Relaxed structures from a DFT study of Y on Cd's site in CdTe (F-43m)

They can include metastable forms and reference structures, such as a clean host or a free molecule. Learned potentials proposed many of the starting structures, and made any amorphous part.

A periodic cell (Cd26Te27Y, charge +1), relaxed in r2SCAN+rVV10:
54
Lattice="9.7754 0 -9.7754 0 9.7754 -9.7754 9.7754 9.7754 0" pbc="T T T"
Te 11.431 11.445 -17.897
Te 14.66 14.654 -17.903
Te 17.83 17.841 -17.828
Te 14.666 11.425 -14.663
Te 11.424 14.647 -14.675
Te 17.907 14.653 -14.657
Te 14.662 17.908 -14.661
Te 11.408 8.152 -14.65
Te 8.15 11.401 -14.65
Cd 6.528 6.533 -13.022
Cd 9.776 9.783 -13.018
Cd 13.022 13.027 -13.018
Te 11.506 17.844 -11.494
Te 11.399 4.903 -11.402
Te 8.142 8.149 -11.405
Te 14.652 8.149 -11.404
Te 4.9 11.409 -11.393
Te 11.399 11.4 -11.399
Te 17.88 11.462 -11.444
Te 8.153 14.655 -11.401
Te 14.662 14.657 -11.42
Cd 9.772 6.546 -9.776
Cd 6.527 9.782 -9.773
Cd 13.02 9.782 -9.772
Cd 9.775 13.032 -9.771
Y 9.764 19.469 -9.788
Cd 6.477 3.308 -9.739
Cd 3.313 6.482 -9.729
Te 8.146 4.9 -8.152
Te 14.649 11.402 -8.152
Te 11.402 8.145 -8.147
Te 4.899 8.151 -8.139
Te 8.152 11.396 -8.149
Te 11.398 14.657 -8.148
Cd 6.466 0.055 -6.465
Cd 3.259 3.27 -6.516
Cd 9.735 3.302 -6.486
Cd 0.039 6.482 -6.458
Cd 6.516 6.518 -6.506
Cd 13.026 6.539 -6.527
Cd 3.291 9.766 -6.482
Cd 9.774 9.777 -6.524
Cd 6.537 13.029 -6.53
Te 4.888 4.878 -4.888
Te 8.151 8.141 -4.89
Te 11.399 11.4 -4.902
Cd 3.317 0.063 -3.306
Cd 0.042 3.305 -3.295
Cd 6.518 3.27 -3.256
Cd 3.269 6.517 -3.263
Cd 9.755 6.471 -3.306
Cd 6.482 9.755 -3.294
Cd 3.288 3.311 -0.031
Cd 6.468 6.479 -0.035

A periodic cell (Cd26Te27Y, charge -1), relaxed in r2SCAN+rVV10:
54
Lattice="9.7754 0 -9.7754 0 9.7754 -9.7754 9.7754 9.7754 0" pbc="T T T"
Cd 16.124 16.146 -19.439
Te 14.374 14.37 -18.224
Te 17.889 17.84 -17.967
Te 11.428 11.536 -17.623
Cd 16.173 13.206 -16.455
Cd 13.143 16.16 -16.483
Cd 9.775 6.526 -16.262
Cd 6.582 9.79 -16.306
Cd 13.056 9.805 -16.18
Cd 9.722 13.126 -16.118
Te 14.729 17.814 -14.806
Te 14.717 11.486 -14.668
Te 17.919 14.611 -14.709
Te 11.413 8.122 -14.626
Te 8.132 11.395 -14.598
Te 11.458 14.75 -14.643
Cd 6.588 6.531 -13.074
Cd 3.499 9.778 -13.146
Cd 9.889 3.42 -12.968
Cd 13.065 6.567 -12.971
Cd 9.807 9.785 -13.003
Cd 16.278 9.85 -13.021
Cd 6.567 13.107 -13.004
Cd 13.049 13.075 -13.039
Cd 9.806 16.325 -13.004
Te 11.593 17.873 -11.497
Te 8.173 8.132 -11.391
Te 14.722 8.181 -11.365
Te 4.999 11.432 -11.434
Te 11.432 11.431 -11.395
Te 17.816 11.592 -11.426
Te 8.173 14.726 -11.359
Te 14.69 14.706 -11.417
Te 11.545 4.955 -11.287
Cd 9.836 6.556 -9.759
Cd 6.566 9.82 -9.789
Cd 13.056 9.801 -9.757
Cd 9.791 13.065 -9.761
Cd 6.473 3.388 -9.679
Cd 3.334 6.525 -9.723
Te 8.173 4.959 -8.083
Te 4.909 8.218 -8.117
Te 11.432 8.184 -8.102
Te 8.154 11.448 -8.122
Te 14.678 11.429 -8.109
Te 11.438 14.682 -8.126
Cd 3.299 3.312 -6.469
Cd 6.548 6.622 -6.478
Cd 9.819 9.867 -6.492
Te 4.933 4.953 -4.864
Te 8.19 8.223 -4.837
Te 11.471 11.437 -4.85
Cd 2.168 2.054 -1.126
Y 0.146 0.157 -0.03

A periodic cell (Cd26Te27Y, net moment 1 μB), relaxed in r2SCAN+rVV10:
54
Lattice="9.7754 0 -9.7754 0 9.7754 -9.7754 9.7754 9.7754 0" pbc="T T T"
Cd 16.146 16.162 -19.454
Te 14.369 14.368 -18.242
Te 17.909 17.907 -18.014
Te 11.345 11.408 -17.475
Cd 16.151 13.15 -16.475
Cd 13.114 16.15 -16.488
Cd 9.777 6.576 -16.298
Cd 6.582 9.81 -16.317
Cd 13.138 9.713 -16.103
Te 17.865 14.661 -14.797
Te 14.718 17.819 -14.843
Te 11.41 8.095 -14.587
Te 8.105 11.397 -14.571
Te 14.725 11.48 -14.642
Te 11.467 14.737 -14.632
Cd 9.802 3.415 -13.131
Cd 6.561 6.544 -13.091
Cd 13.098 6.532 -12.962
Cd 9.807 9.796 -12.993
Cd 16.3 9.829 -13.015
Cd 13.041 13.058 -13.016
Te 4.944 11.352 -11.471
Te 17.892 11.579 -11.455
Te 11.619 17.88 -11.532
Te 11.412 4.911 -11.398
Te 8.161 8.125 -11.412
Te 14.718 8.176 -11.362
Te 11.428 11.426 -11.378
Te 8.173 14.724 -11.361
Te 14.707 14.691 -11.428
Cd 9.817 6.558 -9.764
Cd 6.568 9.8 -9.793
Cd 13.06 9.803 -9.752
Cd 9.791 13.069 -9.758
Cd 6.501 3.365 -9.703
Cd 3.353 6.507 -9.735
Te 8.171 4.95 -8.101
Te 4.917 8.199 -8.125
Te 11.431 8.167 -8.125
Te 8.144 11.437 -8.145
Te 14.685 11.439 -8.124
Te 11.429 14.703 -8.14
Cd 3.289 3.324 -6.494
Cd 6.548 6.602 -6.48
Cd 9.803 9.842 -6.526
Cd 9.657 3.407 -6.29
Te 4.93 4.933 -4.87
Te 8.186 8.212 -4.856
Te 11.439 11.439 -4.886
Cd 13.216 9.775 -3.458
Cd 6.532 3.337 -3.194
Cd 9.792 6.551 -3.247
Cd 2.553 2.479 -0.495
Y 0.214 0.152 -0.078

A periodic cell (Cd63Te64Y, charge +1), relaxed in r2SCAN+rVV10:
128
Lattice="-13.0339 0 13.0339 0 13.0339 13.0339 -13.0339 13.0339 0" pbc="T T T"
Cd -3.303 3.309 0.035
Cd -6.511 6.516 0.012
Cd -9.715 9.724 0.037
Cd -3.317 0.043 3.317
Cd -6.529 3.27 3.263
Cd -0.038 3.307 3.3
Cd -9.771 6.515 3.265
Cd -3.267 6.529 3.268
Cd -13.002 9.724 3.319
Cd -6.51 9.774 3.271
Cd -9.734 13.013 3.301
Te -4.887 4.886 4.888
Te -8.145 8.146 4.891
Te -11.405 11.411 4.898
Te -14.661 14.665 4.901
Cd -6.516 0.019 6.518
Cd -9.77 3.27 6.506
Cd -3.263 3.27 6.529
Cd -13.022 6.517 6.524
Cd -6.515 6.517 6.518
Cd -0.009 6.513 6.51
Cd -16.292 9.781 6.53
Cd -9.766 9.775 6.523
Cd -3.263 9.771 6.515
Cd -13.034 13.036 6.539
Cd -6.517 13.027 6.517
Cd -9.779 16.292 6.527
Te -8.145 4.887 8.147
Te -4.885 8.145 8.149
Te -11.405 8.154 8.148
Te -14.664 11.407 8.153
Te -8.147 11.411 8.15
Te -17.918 14.665 8.152
Te -11.405 14.665 8.153
Te -14.658 17.923 8.151
Cd -9.713 0.046 9.719
Cd -12.997 3.309 9.731
Cd -0.023 9.72 9.718
Cd -3.301 13.008 9.731
Cd -6.505 3.272 9.773
Cd -16.29 6.529 9.778
Cd -9.765 6.53 9.767
Cd -3.259 6.514 9.773
Cd -19.539 9.78 9.778
Cd -13.031 9.782 9.779
Cd -6.521 9.773 9.769
Cd -16.288 13.04 9.781
Cd -9.78 13.032 9.781
Cd -13.037 16.291 9.781
Cd -6.526 16.291 9.779
Cd -9.774 19.539 9.779
Te -11.407 4.909 11.406
Te -14.665 8.155 11.403
Te -8.147 8.153 11.408
Te -17.916 11.406 11.406
Te -11.408 11.408 11.408
Te -4.896 11.409 11.407
Te -21.165 14.668 11.41
Te -14.661 14.663 11.409
Te -8.153 14.666 11.405
Te -17.915 17.925 11.409
Te -11.404 17.918 11.405
Te -14.657 21.176 11.408
Cd -9.734 3.31 12.999
Cd -13.035 6.547 13.034
Cd -6.523 6.515 13.024
Cd -3.315 9.723 13.002
Cd -16.29 9.781 13.038
Cd -9.779 9.781 13.031
Cd -19.529 13.036 13.036
Cd -13.035 13.035 13.035
Cd -6.538 13.036 13.034
Cd -16.288 16.292 13.032
Cd -9.78 16.29 13.038
Cd -13.033 19.535 13.036
Y -13.038 26.022 13.029
Te -14.663 4.907 14.66
Te -17.921 8.154 14.665
Te -11.403 8.155 14.664
Te -21.169 11.411 14.665
Te -14.66 11.406 14.662
Te -8.153 11.406 14.663
Te -24.397 14.714 14.705
Te -17.915 14.666 14.665
Te -11.407 14.661 14.662
Te -4.9 14.665 14.661
Te -21.173 17.93 14.673
Te -14.662 17.918 14.665
Te -8.152 17.924 14.66
Te -17.939 21.163 14.675
Te -11.407 21.175 14.663
Te -14.737 24.37 14.738
Cd -9.778 6.529 16.29
Cd -13.036 9.78 16.29
Cd -6.528 9.78 16.29
Cd -16.288 13.031 16.289
Cd -9.78 13.038 16.289
Cd -19.54 16.294 16.291
Cd -13.031 16.29 16.289
Cd -16.289 19.542 16.291
Te -14.66 8.152 17.921
Te -17.917 11.409 17.924
Te -11.403 11.404 17.917
Te -21.17 14.675 17.932
Te -14.663 14.663 17.916
Te -8.15 14.664 17.918
Te -24.429 17.928 17.925
Te -17.919 17.922 17.925
Te -11.409 17.924 17.918
Te -21.176 21.177 17.922
Te -14.675 21.165 17.942
Te -17.938 24.429 17.938
Cd -9.774 9.78 19.538
Cd -13.033 13.034 19.532
Cd -16.287 16.29 19.542
Cd -19.549 19.55 19.55
Te -14.658 11.407 21.174
Te -17.931 14.673 21.171
Te -11.406 14.664 21.169
Te -21.176 17.921 21.177
Te -14.672 17.931 21.173
Te -24.422 21.159 21.159
Te -17.924 21.178 21.179
Te -21.163 24.43 21.165
Te -14.71 14.718 24.391
Te -17.929 17.931 24.43
Te -21.162 21.165 24.428
Te -24.359 24.371 24.366

A periodic cell (Cd26Te27Y, charge +1), relaxed in HSE06:
54
Lattice="9.7754 0 -9.7754 0 9.7754 -9.7754 9.7754 9.7754 0" pbc="T T T"
Te 11.431 11.445 -17.897
Te 14.66 14.654 -17.903
Te 17.83 17.841 -17.828
Te 14.666 11.425 -14.663
Te 11.424 14.647 -14.675
Te 17.907 14.653 -14.657
Te 14.662 17.908 -14.661
Te 11.408 8.152 -14.65
Te 8.15 11.401 -14.65
Cd 6.528 6.533 -13.022
Cd 9.776 9.783 -13.018
Cd 13.022 13.027 -13.018
Te 11.506 17.844 -11.494
Te 11.399 4.903 -11.402
Te 8.142 8.149 -11.405
Te 14.652 8.149 -11.404
Te 4.9 11.409 -11.393
Te 11.399 11.4 -11.399
Te 17.88 11.462 -11.444
Te 8.153 14.655 -11.401
Te 14.662 14.657 -11.42
Cd 9.772 6.546 -9.776
Cd 6.527 9.782 -9.773
Cd 13.02 9.782 -9.772
Cd 9.775 13.032 -9.771
Y 9.764 19.469 -9.788
Cd 6.477 3.308 -9.739
Cd 3.313 6.482 -9.729
Te 8.146 4.9 -8.152
Te 14.649 11.402 -8.152
Te 11.402 8.145 -8.147
Te 4.899 8.151 -8.139
Te 8.152 11.396 -8.149
Te 11.398 14.657 -8.148
Cd 6.466 0.055 -6.465
Cd 3.259 3.27 -6.516
Cd 9.735 3.302 -6.486
Cd 0.039 6.482 -6.458
Cd 6.516 6.518 -6.506
Cd 13.026 6.539 -6.527
Cd 3.291 9.766 -6.482
Cd 9.774 9.777 -6.524
Cd 6.537 13.029 -6.53
Te 4.888 4.878 -4.888
Te 8.151 8.141 -4.89
Te 11.399 11.4 -4.902
Cd 3.317 0.063 -3.306
Cd 0.042 3.305 -3.295
Cd 6.518 3.27 -3.256
Cd 3.269 6.517 -3.263
Cd 9.755 6.471 -3.306
Cd 6.482 9.755 -3.294
Cd 3.288 3.311 -0.031
Cd 6.468 6.479 -0.035

A periodic cell (Cd26Te27Y, net moment 1 μB), relaxed in HSE06:
54
Lattice="9.7754 0 -9.7754 0 9.7754 -9.7754 9.7754 9.7754 0" pbc="T T T"
Te 11.431 11.445 -17.897
Te 14.66 14.654 -17.903
Te 17.83 17.841 -17.828
Te 14.666 11.425 -14.663
Te 11.424 14.647 -14.675
Te 17.907 14.653 -14.657
Te 14.662 17.908 -14.661
Te 11.408 8.152 -14.65
Te 8.15 11.401 -14.65
Cd 6.528 6.533 -13.022
Cd 9.776 9.783 -13.018
Cd 13.022 13.027 -13.018
Te 11.506 17.844 -11.494
Te 11.399 4.903 -11.402
Te 8.142 8.149 -11.405
Te 14.652 8.149 -11.404
Te 4.9 11.409 -11.393
Te 11.399 11.4 -11.399
Te 17.88 11.462 -11.444
Te 8.153 14.655 -11.401
Te 14.662 14.657 -11.42
Cd 9.772 6.546 -9.776
Cd 6.527 9.782 -9.773
Cd 13.02 9.782 -9.772
Cd 9.775 13.032 -9.771
Y 9.764 19.469 -9.788
Cd 6.477 3.308 -9.739
Cd 3.313 6.482 -9.729
Te 8.146 4.9 -8.152
Te 14.649 11.402 -8.152
Te 11.402 8.145 -8.147
Te 4.899 8.151 -8.139
Te 8.152 11.396 -8.149
Te 11.398 14.657 -8.148
Cd 6.466 0.055 -6.465
Cd 3.259 3.27 -6.516
Cd 9.735 3.302 -6.486
Cd 0.039 6.482 -6.458
Cd 6.516 6.518 -6.506
Cd 13.026 6.539 -6.527
Cd 3.291 9.766 -6.482
Cd 9.774 9.777 -6.524
Cd 6.537 13.029 -6.53
Te 4.888 4.878 -4.888
Te 8.151 8.141 -4.89
Te 11.399 11.4 -4.902
Cd 3.317 0.063 -3.306
Cd 0.042 3.305 -3.295
Cd 6.518 3.27 -3.256
Cd 3.269 6.517 -3.263
Cd 9.755 6.471 -3.306
Cd 6.482 9.755 -3.294
Cd 3.288 3.311 -0.031
Cd 6.468 6.479 -0.035

A periodic cell (Cd26Te27Y, charge -1), relaxed in HSE06 with forces of up to 0.14 eV/Å left:
54
Lattice="9.7754 0 -9.7754 0 9.7754 -9.7754 9.7754 9.7754 0" pbc="T T T"
Cd 16.142 16.161 -19.441
Te 14.4 14.404 -18.205
Te 17.902 17.858 -17.971
Te 11.396 11.502 -17.628
Cd 13.137 16.166 -16.473
Cd 16.179 13.196 -16.446
Cd 9.774 6.533 -16.267
Cd 6.583 9.785 -16.308
Cd 13.047 9.806 -16.184
Cd 9.722 13.115 -16.124
Te 14.73 17.819 -14.802
Te 14.71 11.477 -14.662
Te 17.923 14.62 -14.712
Te 11.409 8.128 -14.628
Te 8.133 11.394 -14.604
Te 11.449 14.743 -14.642
Cd 6.586 6.531 -13.073
Cd 3.484 9.764 -13.146
Cd 9.875 3.405 -12.969
Cd 13.066 6.573 -12.978
Cd 9.804 9.787 -13.003
Cd 16.284 9.85 -13.014
Cd 6.57 13.108 -13.01
Cd 13.049 13.075 -13.037
Cd 9.81 16.329 -13.003
Te 5.01 11.403 -11.463
Te 11.572 17.893 -11.481
Te 8.17 8.134 -11.392
Te 14.72 8.185 -11.362
Te 11.432 11.429 -11.393
Te 17.831 11.573 -11.41
Te 8.178 14.726 -11.363
Te 14.691 14.708 -11.408
Te 11.519 4.968 -11.313
Cd 9.829 6.557 -9.754
Cd 6.564 9.815 -9.782
Cd 13.056 9.803 -9.756
Cd 9.793 13.064 -9.762
Cd 6.481 3.378 -9.681
Cd 3.324 6.53 -9.728
Te 8.17 4.952 -8.082
Te 4.901 8.214 -8.116
Te 11.436 8.184 -8.105
Te 8.163 11.445 -8.123
Te 14.684 11.428 -8.11
Te 11.436 14.685 -8.127
Cd 3.294 3.306 -6.471
Cd 6.549 6.623 -6.48
Cd 9.825 9.864 -6.488
Te 4.931 4.952 -4.869
Te 8.192 8.222 -4.836
Te 11.473 11.436 -4.841
Cd 2.193 2.076 -1.119
Y 0.156 0.17 -0.037

A periodic cell (Cd26Te27Y, net moment 1 μB), relaxed in HSE06 with forces of up to 0.20 eV/Å left:
54
Lattice="9.7754 0 -9.7754 0 9.7754 -9.7754 9.7754 9.7754 0" pbc="T T T"
Cd 16.164 16.177 -19.464
Te 14.401 14.407 -18.219
Te 17.918 17.918 -18.012
Te 11.333 11.387 -17.508
Cd 16.16 13.138 -16.467
Cd 13.105 16.16 -16.476
Cd 9.781 6.579 -16.307
Cd 6.583 9.809 -16.322
Cd 13.13 9.719 -16.114
Te 17.868 14.671 -14.799
Te 14.718 17.829 -14.84
Te 11.409 8.104 -14.595
Te 8.111 11.397 -14.58
Te 14.723 11.467 -14.632
Te 11.454 14.734 -14.625
Cd 9.791 3.406 -13.13
Cd 6.557 6.544 -13.089
Cd 13.094 6.535 -12.967
Cd 9.805 9.796 -12.997
Cd 16.309 9.825 -13.006
Cd 6.534 13.108 -12.974
Cd 13.041 13.058 -13.014
Te 4.943 11.342 -11.476
Te 11.591 17.903 -11.504
Te 11.397 4.914 -11.408
Te 8.161 8.127 -11.412
Te 14.711 8.179 -11.364
Te 11.426 11.424 -11.382
Te 17.91 11.557 -11.438
Te 8.177 14.718 -11.367
Te 14.707 14.691 -11.419
Cd 9.81 6.558 -9.759
Cd 6.566 9.796 -9.787
Cd 13.058 9.806 -9.755
Cd 9.796 13.067 -9.762
Cd 6.508 3.355 -9.708
Cd 3.343 6.513 -9.74
Te 8.156 11.432 -8.15
Te 8.167 4.943 -8.099
Te 4.912 8.192 -8.125
Te 11.43 8.17 -8.132
Te 14.687 11.438 -8.129
Te 11.432 14.7 -8.143
Cd 3.287 3.316 -6.496
Cd 6.547 6.599 -6.48
Cd 9.807 9.839 -6.521
Cd 9.667 3.394 -6.305
Te 4.926 4.93 -4.871
Te 8.188 8.209 -4.854
Te 11.439 11.437 -4.883
Cd 13.204 9.766 -3.445
Cd 9.793 6.558 -3.239
Cd 2.565 2.498 -0.499
Y 0.213 0.157 -0.067

A periodic cell (Cd26Te27Y, charge +1), relaxed in DD-RSH-CAM:
54
Lattice="9.7754 0 -9.7754 0 9.7754 -9.7754 9.7754 9.7754 0" pbc="T T T"
Te 11.431 11.445 -17.897
Te 14.66 14.654 -17.903
Te 17.83 17.841 -17.828
Te 14.666 11.425 -14.663
Te 11.424 14.647 -14.675
Te 17.907 14.653 -14.657
Te 14.662 17.908 -14.661
Te 11.408 8.152 -14.65
Te 8.15 11.401 -14.65
Cd 6.528 6.533 -13.022
Cd 9.776 9.783 -13.018
Cd 13.022 13.027 -13.018
Te 11.506 17.844 -11.494
Te 11.399 4.903 -11.402
Te 8.142 8.149 -11.405
Te 14.652 8.149 -11.404
Te 4.9 11.409 -11.393
Te 11.399 11.4 -11.399
Te 17.88 11.462 -11.444
Te 8.153 14.655 -11.401
Te 14.662 14.657 -11.42
Cd 9.772 6.546 -9.776
Cd 6.527 9.782 -9.773
Cd 13.02 9.782 -9.772
Cd 9.775 13.032 -9.771
Y 9.764 19.469 -9.788
Cd 6.477 3.308 -9.739
Cd 3.313 6.482 -9.729
Te 8.146 4.9 -8.152
Te 14.649 11.402 -8.152
Te 11.402 8.145 -8.147
Te 4.899 8.151 -8.139
Te 8.152 11.396 -8.149
Te 11.398 14.657 -8.148
Cd 6.466 0.055 -6.465
Cd 3.259 3.27 -6.516
Cd 9.735 3.302 -6.486
Cd 0.039 6.482 -6.458
Cd 6.516 6.518 -6.506
Cd 13.026 6.539 -6.527
Cd 3.291 9.766 -6.482
Cd 9.774 9.777 -6.524
Cd 6.537 13.029 -6.53
Te 4.888 4.878 -4.888
Te 8.151 8.141 -4.89
Te 11.399 11.4 -4.902
Cd 3.317 0.063 -3.306
Cd 0.042 3.305 -3.295
Cd 6.518 3.27 -3.256
Cd 3.269 6.517 -3.263
Cd 9.755 6.471 -3.306
Cd 6.482 9.755 -3.294
Cd 3.288 3.311 -0.031
Cd 6.468 6.479 -0.035

A periodic cell (Cd26Te27Y, charge -1), relaxed in DD-RSH-CAM:
54
Lattice="9.7754 0 -9.7754 0 9.7754 -9.7754 9.7754 9.7754 0" pbc="T T T"
Cd 16.137 16.154 -19.436
Te 14.381 14.379 -18.226
Te 17.907 17.859 -17.981
Te 11.406 11.516 -17.627
Cd 16.172 13.199 -16.453
Cd 13.14 16.155 -16.483
Cd 9.771 6.532 -16.268
Cd 6.585 9.781 -16.31
Cd 13.051 9.806 -16.182
Cd 9.721 13.12 -16.121
Te 14.729 17.811 -14.808
Te 14.715 11.483 -14.665
Te 17.92 14.614 -14.713
Te 11.409 8.129 -14.627
Te 8.131 11.394 -14.602
Te 11.456 14.746 -14.643
Cd 6.588 6.529 -13.073
Cd 3.487 9.761 -13.145
Cd 9.876 3.404 -12.965
Cd 13.069 6.574 -12.978
Cd 9.802 9.786 -13
Cd 16.281 9.847 -13.017
Cd 13.049 13.073 -13.037
Cd 9.808 16.325 -13.005
Te 5.014 11.408 -11.459
Te 11.577 17.888 -11.485
Te 8.169 8.133 -11.389
Te 14.723 8.183 -11.36
Te 11.432 11.43 -11.392
Te 17.821 11.581 -11.414
Te 8.175 14.727 -11.36
Te 14.691 14.709 -11.412
Te 11.525 4.972 -11.307
Cd 9.83 6.557 -9.752
Cd 6.565 9.817 -9.777
Cd 13.054 9.8 -9.756
Cd 9.79 13.062 -9.761
Cd 6.474 3.381 -9.677
Cd 3.324 6.526 -9.726
Te 8.171 4.956 -8.083
Te 4.901 8.217 -8.117
Te 11.436 8.183 -8.1
Te 8.16 11.446 -8.118
Te 14.68 11.425 -8.108
Te 11.434 14.682 -8.126
Cd 3.293 3.305 -6.469
Cd 6.548 6.624 -6.481
Cd 9.827 9.865 -6.487
Te 4.93 4.954 -4.87
Te 8.193 8.223 -4.838
Te 11.473 11.436 -4.837
Cd 6.569 3.337 -3.235
Cd 2.213 2.094 -1.106
Y 0.154 0.172 -0.038

A periodic cell (Cd26Te27Y, net moment 1 μB), relaxed in DD-RSH-CAM with forces of up to 0.19 eV/Å left:
54
Lattice="9.7754 0 -9.7754 0 9.7754 -9.7754 9.7754 9.7754 0" pbc="T T T"
Te 11.415 11.428 -17.912
Te 14.654 14.649 -17.905
Te 17.853 17.858 -17.851
Te 11.41 8.155 -14.655
Te 8.152 11.402 -14.653
Te 14.663 11.419 -14.665
Te 11.422 14.642 -14.68
Te 17.908 14.65 -14.653
Te 14.662 17.912 -14.663
Cd 6.528 6.528 -13.021
Cd 9.779 9.782 -13.021
Cd 13.026 13.027 -13.025
Te 11.479 17.86 -11.472
Te 11.403 4.9 -11.404
Te 8.145 8.149 -11.403
Te 14.659 8.153 -11.406
Te 4.898 11.409 -11.394
Te 11.401 11.403 -11.4
Te 17.898 11.441 -11.427
Te 8.155 14.664 -11.4
Te 14.668 14.652 -11.418
Cd 9.773 6.537 -9.775
Cd 6.525 9.782 -9.77
Cd 13.023 9.78 -9.776
Cd 9.775 13.033 -9.772
Y 9.765 19.495 -9.787
Cd 6.49 3.296 -9.744
Cd 3.314 6.484 -9.735
Te 14.652 11.403 -8.152
Te 8.145 4.897 -8.148
Te 11.401 8.146 -8.148
Te 4.895 8.154 -8.136
Te 8.151 11.399 -8.148
Te 11.398 14.664 -8.148
Cd 6.474 0.056 -6.473
Cd 3.258 3.27 -6.516
Cd 9.742 3.291 -6.497
Cd 0.035 6.484 -6.458
Cd 6.517 6.523 -6.506
Cd 13.024 6.529 -6.528
Cd 3.285 9.773 -6.487
Cd 9.771 9.776 -6.523
Cd 6.528 13.028 -6.526
Te 4.888 4.881 -4.887
Te 8.148 8.148 -4.885
Te 11.398 11.4 -4.897
Cd 3.308 0.061 -3.297
Cd 0.037 3.295 -3.281
Cd 6.521 3.271 -3.256
Cd 3.267 6.524 -3.262
Cd 9.757 6.474 -3.31
Cd 6.486 9.765 -3.29
Cd 3.278 3.298 -0.025
Cd 6.465 6.479 -0.03

A periodic cell (Cd26Te27Y, net moment 1 μB), relaxed in DD-RSH-CAM:
54
Lattice="9.7754 0 -9.7754 0 9.7754 -9.7754 9.7754 9.7754 0" pbc="T T T"
Cd 16.157 16.169 -19.46
Te 14.384 14.388 -18.234
Te 17.918 17.917 -18.02
Te 11.345 11.401 -17.496
Cd 16.154 13.14 -16.474
Cd 13.108 16.153 -16.483
Cd 9.78 6.577 -16.308
Cd 6.582 9.806 -16.322
Cd 13.137 9.719 -16.109
Te 17.863 14.668 -14.802
Te 14.714 17.825 -14.842
Te 11.409 8.103 -14.595
Te 8.109 11.397 -14.579
Te 14.729 11.475 -14.633
Te 11.462 14.739 -14.626
Cd 9.791 3.411 -13.13
Cd 6.557 6.544 -13.091
Cd 13.095 6.534 -12.968
Cd 9.804 9.794 -12.997
Cd 16.307 9.822 -13.007
Cd 13.042 13.057 -13.016
Te 4.95 11.348 -11.471
Te 11.598 17.896 -11.509
Te 11.4 4.921 -11.405
Te 8.159 8.127 -11.412
Te 14.714 8.177 -11.362
Te 11.426 11.425 -11.384
Te 17.905 11.565 -11.442
Te 8.175 14.72 -11.363
Te 14.707 14.693 -11.425
Cd 9.809 6.56 -9.757
Cd 6.569 9.796 -9.784
Cd 13.056 9.804 -9.756
Cd 9.794 13.064 -9.761
Cd 6.503 3.356 -9.708
Cd 3.345 6.509 -9.739
Te 8.168 4.945 -8.1
Te 4.914 8.194 -8.126
Te 11.431 8.169 -8.127
Te 8.154 11.434 -8.145
Te 14.684 11.436 -8.128
Te 11.43 14.698 -8.142
Cd 3.285 3.313 -6.495
Cd 6.546 6.597 -6.481
Cd 9.808 9.839 -6.52
Cd 9.666 3.4 -6.3
Te 4.926 4.93 -4.872
Te 8.188 8.209 -4.857
Te 11.438 11.438 -4.878
Cd 13.208 9.768 -3.442
Cd 6.534 3.335 -3.199
Cd 9.791 6.554 -3.241
Cd 2.573 2.507 -0.497
Y 0.209 0.157 -0.063
